- LaAg4Sn (space group F-43m), neutral Sn vacancy, 24-atom cell: r²SCAN mean density of states in a window of roughly ±0.4 eV centred on E_F 0.211 states/eV per atom
- Co5CuAl6 (space group Cmmm), neutral Co vacancy (site 2 of 3), 36-atom cell: PBEsol mean density of states in a window of roughly ±0.4 eV centred on E_F 0.526 states/eV per atom, net spin magnetic moment per cell 0.000 μB, maximum site-projected spin moment 0.000 μB, spin polarization around the Fermi energy 2.70 %
- orthorhombic GaAlBN₃ (space group Cmc2₁, No. 36), neutral Al-on-Ga antisite, 24-atom supercell: M06 calculated width of the largest electronic gap close to E_F 6.165 eV, calculated E_gap (HOMO-LUMO) 6.165 eV
- SrIr2As2 (space group I4/mmm), (100) surface, 6.1 Å film: TM (remark: doubtful: it includes the strain energy of another functional's geometry) surface energy σ 1.35 J/m2
- tetragonal intermetallic Sc₃Co₂Pd(110) surface (space group P4/mmm, No. 123), 4.4 Å thick film: LDA net spin moment 0.00 μB/atom
- trigonal manganese hafnium arsenide (MnHfAs₂) (space group P3̄m1, No. 164): LDA (remark: doubtful: it includes the strain energy of another functional's geometry) formation energy per atom -0.53 eV per atom
- tetragonal titanium ruthenium silicide (TiRu₅Si₄) (space group P4/mmm, No. 123), (101) slab, 5.8 Å thick film: HISS WF 4.12 eV
- orthorhombic intermetallic Ca₃Mg₂In₃(010) surface (space group Immm, No. 71), 7.4 Å thick film: HSE06 WF 3.27 eV
- YSbS3 (space group P21/m), (010) surface, 12.2 Å film: LDA electron affinity χ 3.86 eV
- tetragonal intermetallic Sc₄ZrTaCo₆ (space group I4/mmm, No. 139): PBEsol Voigt-Reuss-Hill Poisson ratio ν_VRH 0.311, longitudinal wave velocity of the polycrystalline aggregate 5.336 km s⁻¹, transverse acoustic velocity v_T in polycrystalline form 2.792 km s⁻¹, Debye temperature (elastic) 379.1 K
- tetragonal intermetallic NbAu₂Zn₃ (space group P4/mmm, No. 123): r²SCAN formation energy per atom -0.17 eV per atom
- monoclinic SbVO₄(001) surface (space group P2₁/c, No. 14), 7.7 Å thick film: WC (remark: not the ground state; doubtful: it includes the strain energy of another functional's geometry) surface energy σ 0.16 J/m2
- trigonal intermetallic Sc₃Rh₂(0001) surface (space group P3̄m1, No. 164), 5.5 Å thick film: OFR2 mean density of states in a window of roughly ±0.2 eV centred on E_F 0.700 states/eV per atom
- orthorhombic lithium ruthenium oxide (LiRuO₃) (space group Pnma, No. 62), (001) slab, 10.0 Å thick film: HSEsol (remark: doubtful: it includes the strain energy of another functional's geometry) surface energy σ 0.55 J/m2
- cubic lutetium copper oxide (LuCu₆O₈) (space group Fm3̄m, No. 225): PBEsol formation energy per atom -1.10 eV per atom
- orthorhombic iridium aluminum oxide (IrAlO₄) (space group Cmmm, No. 65): HSE06 mean density of states in a window of roughly ±0.2 eV centred on E_F 0.278 states/eV per atom
- cubic intermetallic LaYAgAl(110) surface (space group F4̄3m, No. 216), 10.4 Å thick film: r²SCAN WF 3.19 eV
- monoclinic W₂GeSi₃(100) surface (space group P2₁/m, No. 11), 9.1 Å thick film: PET-OMAD-S (machine-learned potential) surface energy σ 2.42 J/m2
- monoclinic lanthanum platinum germanide (LaPtGe₂) (space group P2₁/m, No. 11), neutral missing Ge atom (4-fold site), 32-atom supercell: r²SCAN mean outward displacement of first-shell atoms from the defect site 0.097 angstrom, maximum displacement of a host atom from its unrelaxed position 0.114 angstrom
- BiCoO3 (space group Pnma): v2-sregTM calculated energy band gap 0.26 eV; vs measured: BiCoO3 (tetragonal perovskite, P4mm): band gap = 1.7 eV (powder, soft X-ray emission and absorption)
- Ba2GeTe4 (space group P21/m): PET-OMat-S (machine-learned potential) formation energy per atom -1.04 eV per atom
- trigonal intermetallic Ru₃Co₂ (space group P3̄m1, No. 164): HSE06 net spin moment 0.97 μB/atom
- rhombohedral KScSeTe (space group R3m, No. 160): PET-OMAD-S+D3(BJ) (machine-learned potential) G_H 26.13 GPa, aggregate Young's modulus Y (VRH) 65.06 GPa, single-crystal elastic constant C11 77.45 GPa, single-crystal elastic constant C12 20.55 GPa, single-crystal elastic constant C13 28.31 GPa, single-crystal elastic constant C33 73.66 GPa
- ThIrSi3 (space group I4mm), neutral Si-on-Ir antisite, 25-atom cell, from the pure elements: r²SCAN formation enthalpy 4.40 eV